1. Na5F4Br in I4/m: HSE06 mean atomic volume 15.7 Å^3/atom
2. hexagonal Zn3S2Te in #186: Stillinger-Weber (force field) bulk modulus B0 106 GPa
3. TiVNb6 in P4/mmm: r²SCAN calculated band gap 0.00 eV
4. SiO2 in Pnma: rigid-ion Morse (force field) mean atomic volume 9.3 Å^3/atom; vs expt.: SiO2 (P3221): volume = 12.55 Å³/atom (diffraction)
5. orthorhombic Ta4CuPtAl4 in #38: PET-OMat-S (machine-learned potential) E_form -0.34 eV atom⁻¹
6. monoclinic Sb4Se4TeS in #10, -1% isotropic strain within the (001) plane: MACE-MPA-0+D3(BJ) (machine-learned potential) mean atomic volume 26.4 Å^3/atom
7. trigonal K3NaMoWO8 in #156, uniaxial strain ε = +0.5% along [11-20]: HSE06 calculated band gap 6.32 eV
8. tetragonal InHfIr2 in #139: r²SCAN calculated band gap 0.00 eV